First-principles data

compound; space group; functional; result; experiment
(ClF)(Cl2)2; Cm; r2SCAN+rVV10 shifted to the HSE06 gap; "n(0) 1.83; electronic contribution to the dielectric constant 3.36; refractive index at 589 nm 1.90; Δn(λ → ∞) 0.551; birefringence Δn at 589 nm 0.637; Abbe number (νd) 16"; -
Tl4AtCl3; Cmmm; r2SCAN shifted to the HSE06 gap + spin-orbit coupling; "n(0) 2.34; electronic contribution to the dielectric constant 5.48; refractive index at 589 nm 2.65; Δn(λ → ∞) 0.024; birefringence Δn at 589 nm 0.080; direct absorption onset at α = 1 μm⁻¹ 2.11 eV"; -
Pb3B2O6; C2/m, monoclinic; r2SCAN+rVV10 shifted to the HSE06 gap; "n(0) 2.11; electronic contribution to the dielectric constant 4.43; refractive index at 589 nm 2.18; Δn(λ → ∞) 0.148; birefringence Δn at 589 nm 0.173; Abbe number (νd) 21"; -
ZnBaS2; Pnma, orthorhombic; r2SCAN+rVV10 shifted to the HSE06 gap; "n(0) 2.20; electronic contribution to the dielectric constant 4.86; refractive index at 589 nm 2.29; Δn(λ → ∞) 0.040; birefringence Δn at 589 nm 0.049; Abbe number (νd) 19"; -
CeTl2Br2Cl4; C2/m, monoclinic; r2SCAN+rVV10 shifted to the HSE06 gap; "n(0) 2.03; electronic contribution to the dielectric constant 4.11; refractive index at 589 nm 2.14; Δn(λ → ∞) 0.047; birefringence Δn at 589 nm 0.080; direct absorption onset at α = 1 μm⁻¹ 2.80 eV"; -
Ga2MgSe4; R-3m, rhombohedral; r2SCAN+rVV10 shifted to the HSE06 gap; "n(0) 2.54; electronic contribution to the dielectric constant 6.44; refractive index at 589 nm 2.73; Δn(λ → ∞) 0.122; birefringence Δn at 589 nm 0.186; direct absorption onset at α = 1 μm⁻¹ 2.25 eV"; Ga2MgSe4 (I-4): size of the birefringence 0.048 (at 546 nm, polarizing microscope with Berek compensator)
Y2CoPdO6; P21/c; r2SCAN+U shifted to the HSE06 gap; "n(0) 2.59; electronic contribution to the dielectric constant 6.69; refractive index at 589 nm 2.97; Δn(λ → ∞) 0.078; birefringence Δn at 589 nm 0.145; direct absorption onset at α = 1 μm⁻¹ 2.60 eV"; -
TlHoS2; R-3m; r2SCAN+rVV10 shifted to the HSE06 gap; "n(0) 2.59; electronic contribution to the dielectric constant 6.73; refractive index at 589 nm 2.77; Δn(λ → ∞) 0.087; birefringence Δn at 589 nm 0.108; direct absorption onset at α = 1 μm⁻¹ 3.25 eV"; -
WSr3N4; Pmn21, orthorhombic; r2SCAN shifted to the HSE06 gap; "n(0) 2.20; electronic contribution to the dielectric constant 4.84; refractive index at 589 nm 2.30; Δn(λ → ∞) 0.032; birefringence Δn at 589 nm 0.041; Abbe number (νd) 16"; -
Cs2PuBr5Cl; I4mm; r2SCAN+rVV10 shifted to the HSE06 gap; "n(0) 1.87; electronic contribution to the dielectric constant 3.50; refractive index at 589 nm 1.96; Δn(λ → ∞) 0.021; birefringence Δn at 589 nm 0.030; direct absorption onset at α = 1 μm⁻¹ 2.53 eV"; -
InLaNa2Cl6; R3, rhombohedral; r2SCAN+rVV10 shifted to the HSE06 gap; "n(0) 1.76; electronic contribution to the dielectric constant 3.11; refractive index at 589 nm 1.80; Δn(λ → ∞) 0.014; birefringence Δn at 589 nm 0.014; Abbe number (νd) 27"; -
Ir3Ba2O8; C2/m, monoclinic; r2SCAN shifted to the HSE06 gap; "n(0) 2.82; electronic contribution to the dielectric constant 7.94; refractive index at 589 nm 2.16; Δn(λ → ∞) 1.027; birefringence Δn at 589 nm 0.686; direct absorption onset at α = 1 μm⁻¹ 1.39 eV"; -
RbPbTiCl6; P1; r2SCAN+U+rVV10 shifted to the HSE06 gap; "n(0) 1.91; electronic contribution to the dielectric constant 3.66; refractive index at 589 nm 1.97; Δn(λ → ∞) 0.080; birefringence Δn at 589 nm 0.095; direct absorption onset at α = 1 μm⁻¹ 2.87 eV"; -
C16H13Cl2FN2OS; P-1, triclinic; r2SCAN+rVV10 shifted to the HSE06 gap; "n(0) 1.84; electronic contribution to the dielectric constant 3.39; refractive index at 589 nm 1.93; Δn(λ → ∞) 0.413; birefringence Δn at 589 nm 0.552; Abbe number (νd) 9.8"; -
CeSrK2Te4; P2/m, monoclinic; r2SCAN+rVV10 shifted to the HSE06 gap; "n(0) 2.50; electronic contribution to the dielectric constant 6.26; refractive index at 589 nm 3.03; Δn(λ → ∞) 0.262; birefringence Δn at 589 nm 0.347; direct absorption onset at α = 1 μm⁻¹ 1.60 eV"; -
inverse spinel TiCo2O4; Imma, orthorhombic; r2SCAN+U shifted to the HSE06 gap; "n(0) 2.21; electronic contribution to the dielectric constant 4.90; refractive index at 589 nm 2.33; Δn(λ → ∞) 0.134; birefringence Δn at 589 nm 0.175; direct absorption onset at α = 1 μm⁻¹ 2.93 eV"; -
Na2AmF6; P-1; r2SCAN shifted to the HSE06 gap; "n(0) 1.58; electronic contribution to the dielectric constant 2.50; refractive index at 589 nm 1.61; Δn(λ → ∞) 0.034; birefringence Δn at 589 nm 0.038; Abbe number (νd) 27"; -
C12H23NO4; Cc, monoclinic; r2SCAN+rVV10 shifted to the HSE06 gap; "n(0) 1.57; electronic contribution to the dielectric constant 2.45; refractive index at 589 nm 1.58; Δn(λ → ∞) 0.072; birefringence Δn at 589 nm 0.076; Abbe number (νd) 70"; -
PbMnS2O8; P43212, tetragonal; r2SCAN+U shifted to the HSE06 gap; "n(0) 1.76; electronic contribution to the dielectric constant 3.09; refractive index at 589 nm 1.78; Δn(λ → ∞) 0.004; birefringence Δn at 589 nm 0.004; Abbe number (νd) 50"; -
CdCaRb2Cl6; Fm-3m, cubic; r2SCAN+rVV10 shifted to the HSE06 gap; "n(0) 1.67; electronic contribution to the dielectric constant 2.80; refractive index at 589 nm 1.70; Abbe number (νd) 44; direct absorption onset at α = 1 μm⁻¹ 6.04 eV; theoretical absorption threshold measured from the band-gap energy 0.36 eV"; -
CaNaP3O9; P-1, triclinic; r2SCAN shifted to the HSE06 gap; "n(0) 1.58; electronic contribution to the dielectric constant 2.50; refractive index at 589 nm 1.59; Δn(λ → ∞) 0.026; birefringence Δn at 589 nm 0.027; Abbe number (νd) 82"; -
HfO2; P21212; r2SCAN shifted to the HSE06 gap; "n(0) 2.13; electronic contribution to the dielectric constant 4.53; refractive index at 589 nm 2.16; Δn(λ → ∞) 0.097; birefringence Δn at 589 nm 0.101; Abbe number (νd) 49"; HfO2 (phase not stated): refractive index 1.95 (infrared), electronic permittivity 4 (from refractive index squared)
SbHF6; C2/m, monoclinic; r2SCAN+rVV10 shifted to the HSE06 gap; "n(0) 1.44; electronic contribution to the dielectric constant 2.06; refractive index at 589 nm 1.44; Δn(λ → ∞) 0.057; birefringence Δn at 589 nm 0.059; Abbe number (νd) 83"; -
AgCaSbTe3; P21/m, monoclinic; r2SCAN shifted to the HSE06 gap + spin-orbit coupling; "n(0) 3.87; electronic contribution to the dielectric constant 15.0; refractive index at 589 nm 4.98; Δn(λ → ∞) 0.272; birefringence Δn at 589 nm 0.893; direct absorption onset at α = 1 μm⁻¹ 1.14 eV"; -
RbCuUSe3; Cmcm; r2SCAN+rVV10 shifted to the HSE06 gap; "n(0) 2.41; electronic contribution to the dielectric constant 5.82; refractive index at 589 nm 2.66; Δn(λ → ∞) 0.345; birefringence Δn at 589 nm 0.614; direct absorption onset at α = 1 μm⁻¹ 2.34 eV"; -
TaFeO4; Cmm2, orthorhombic; r2SCAN+U shifted to the HSE06 gap; "n(0) 2.25; electronic contribution to the dielectric constant 5.06; refractive index at 589 nm 2.34; Δn(λ → ∞) 0.131; birefringence Δn at 589 nm 0.140; Abbe number (νd) 18"; -
NpTmO4; R-3m, rhombohedral; r2SCAN shifted to the HSE06 gap; "n(0) 2.23; electronic contribution to the dielectric constant 4.97; refractive index at 589 nm 2.33; Δn(λ → ∞) 0.153; birefringence Δn at 589 nm 0.179; Abbe number (νd) 12"; -
Sn4SeS3; Pm, monoclinic; r2SCAN+rVV10 shifted to the HSE06 gap; "n(0) 3.59; electronic contribution to the dielectric constant 12.9; refractive index at 589 nm 4.79; Δn(λ → ∞) 0.190; birefringence Δn at 589 nm 1.021; direct absorption onset at α = 1 μm⁻¹ 1.52 eV"; -
Sc2NiNa3O6; C2/m, monoclinic; r2SCAN+U shifted to the HSE06 gap; "n(0) 2.01; electronic contribution to the dielectric constant 4.05; refractive index at 589 nm 2.17; Δn(λ → ∞) 0.275; birefringence Δn at 589 nm 0.393; direct absorption onset at α = 1 μm⁻¹ 2.19 eV"; -
InSbS4; P2/m, monoclinic; r2SCAN+rVV10 shifted to the HSE06 gap; "n(0) 2.78; electronic contribution to the dielectric constant 7.73; refractive index at 589 nm 3.07; Δn(λ → ∞) 0.055; birefringence Δn at 589 nm 0.229; direct absorption onset at α = 1 μm⁻¹ 1.60 eV"; -
HgSiF6; R-3, rhombohedral; r2SCAN shifted to the HSE06 gap; "n(0) 1.52; electronic contribution to the dielectric constant 2.30; refractive index at 589 nm 1.53; Δn(λ → ∞) 0.001; birefringence Δn at 589 nm 0.001; Abbe number (νd) 64"; -
Ga2BaI4; C2/m, monoclinic; r2SCAN+rVV10 shifted to the HSE06 gap; "n(0) 2.21; electronic contribution to the dielectric constant 4.90; refractive index at 589 nm 2.35; Δn(λ → ∞) 0.071; birefringence Δn at 589 nm 0.082; Abbe number (νd) 11"; -